{"compound": "K2HgTiSe4", "space_group": "#121", "method": "r²SCAN", "hole mass (harmonic mean over directions) [m_e]": 1.218, "shear modulus (Hill average) [GPa]": 14.11, "Young's modulus (Hill average) [GPa]": 35.73, "elastic constant C11 [GPa]": 42.95, "elastic constant C12 [GPa]": 14.54}
{"compound": "CaMgTi4O10", "space_group": "#38", "system": "+1% uniaxial deformation along [001]", "method": "r2SCAN+D3(BJ)", "hole mass (harmonic mean over directions) [m_e]": 2.354, "energy relative to the unstrained cell [meV/atom]": 0.449, "uniaxial stress, positive in tension [GPa]": 1.046}
{"compound": "Mg2PbO4", "space_group": "#12", "method": "r²SCAN", "remark": "doubtful", "hole mass (harmonic mean over directions) [m_e]": 2.264}
{"compound": "PbFCl-type LaSF", "system": "(001) plane strained biaxially by -0.5%", "method": "mBJ", "hole mass (harmonic mean over directions) [m_e]": 1.408}
{"compound": "R-Nb2O5", "method": "rev-vdW-DF2", "remark": "doubtful", "hole mass (harmonic mean over directions) [m_e]": 1.944}
{"compound": "B5P2AsSb2", "space_group": "#160", "system": "R3m ordered phase, 12% dissimilar pairs", "method": "mTASK", "hole mass (harmonic mean over directions) [m_e]": 0.214}
{"compound": "Cd4ZnSeTe4", "space_group": "#160", "method": "PBEsol", "hole mass (harmonic mean over directions) [m_e]": 0.135}
{"compound": "C4H9NO4Se", "space_group": "#7", "system": "at p = 3 GPa", "method": "LDA", "hole mass (harmonic mean over directions) [m_e]": 1.536}
{"compound": "C7H6ClNO2", "space_group": "#2", "system": "at p = 1.5 GPa", "method": "r2SCAN+D3(BJ)", "remark": "doubtful: the cell isn't fully relaxed", "hole mass (harmonic mean over directions) [m_e]": 4.909}
{"compound": "CaSnBr4", "space_group": "C2/m", "method": "LDA", "hole mass (harmonic mean over directions) [m_e]": 0.585}
{"compound": "Bi2S2Se", "space_group": "R3m", "method": "vdW-DF", "hole mass (harmonic mean over directions) [m_e]": 0.740}
{"compound": "C18H18Cl2N2O2", "space_group": "#2", "system": "(010) plane strained biaxially by -3%", "method": "rVV10", "remark": "doubtful", "hole mass (harmonic mean over directions) [m_e]": 3.531}
{"compound": "SrCa3Ti4O12", "space_group": "#38", "method": "r²SCAN", "hole mass (harmonic mean over directions) [m_e]": 1.590}
{"compound": "Ag3InP2O8", "space_group": "#12", "method": "r²SCAN", "hole mass (harmonic mean over directions) [m_e]": 3.359}
{"compound": "C3H8ClNO4", "space_group": "#14", "method": "r2SCAN+D3(BJ)", "remark": "doubtful", "hole mass (harmonic mean over directions) [m_e]": 5.225}
{"compound": "HfTiMo2O10", "space_group": "#2", "method": "PBEsol", "remark": "doubtful", "hole mass (harmonic mean over directions) [m_e]": 0.641}
{"compound": "NaAlS2", "space_group": "R-3m", "method": "PBEsol", "remark": "doubtful", "hole mass (harmonic mean over directions) [m_e]": 0.742}
{"compound": "C4H7BrINTe2", "space_group": "#9", "system": "at p = 6 GPa", "method": "PBEsol", "hole mass (harmonic mean over directions) [m_e]": 1.618}
{"compound": "ZrS3", "space_group": "#11", "system": "-1.5% uniaxial deformation along [001]", "method": "SCAN+rVV10", "remark": "doubtful", "hole mass (harmonic mean over directions) [m_e]": 0.946, "observed": "unstrained ZrS3 (P21/m): hole mass = 0.49 m_e (along a, nano-ARPES)"}
{"compound": "ScInS2", "space_group": "#194", "system": "(10-10) in-plane biaxial strain of +1%, no out-of-plane cell relaxation", "method": "MGGAC", "hole mass (harmonic mean over directions) [m_e]": 0.343}
{"compound": "Sr3V2O8", "space_group": "#166", "system": "+0.75% uniaxial deformation along [1-100]", "method": "PBEsol", "remark": "doubtful", "hole mass (harmonic mean over directions) [m_e]": 2.086}
{"compound": "CaTiF6", "space_group": "#225", "system": "(001) plane strained biaxially by +2%", "method": "PBEsol", "remark": "doubtful", "hole mass (harmonic mean over directions) [m_e]": 5.047}
{"compound": "K2SnAs2", "space_group": "#72", "system": "+0.8% uniaxial deformation along [010]", "method": "r²SCAN", "remark": "doubtful", "hole mass (harmonic mean over directions) [m_e]": 1.419}
{"compound": "Ba2SbBr", "space_group": "#166", "method": "LDA", "remark": "doubtful", "hole mass (harmonic mean over directions) [m_e]": 0.561}